DFT results

Within HSE06, C7H10Se5 [P1] (remark: doubtful: it includes the strain energy of another functional's geometry) is found to have a ΔE_f of 0.07 eV/atom.

Within LDA, BiAsSe2Te [R-3m] (remark: doubtful: it includes the strain energy of another functional's geometry) is found to have a ΔE_f of -0.15 eV/atom.

MnFePdNi9 [P4mm] was studied in PBEsol, where its ΔE_f equals -0.04 eV/atom.

Li2MoO4 [Fd-3m] was studied in vdW-DF-C09, where its ΔE_f equals -2.36 eV/atom. Experimentally, Li2MoO4 (R-3) has a formation enthalpy of -1520 kJ/mol (298.15 K, National Bureau of Standards evaluation of thermochemical measurements).